{"formula": "CsCl-type CsI", "observed": "shear modulus = 7.4 GPa (298 K, Hill average of single-crystal elastic constants, ultrasonic), Young's modulus = 18 GPa (cubic, 293 K, polycrystal average from single-crystal data), Poisson's ratio = 0.26 (CsCl type), C11 = 24.52 GPa (single crystal, 300 K), C12 = 6.6 GPa (CsCl structure, 298 K, adiabatic)", "xc": "r2SCAN+D4", "isotropic shear modulus [GPa]": 8.01, "Young's modulus (isotropic average) [GPa]": 19.9, "isotropic Poisson's ratio": 0.243, "C11 [GPa]": 25.1, "C12 [GPa]": 6.8, "C13 [GPa]": 6.8}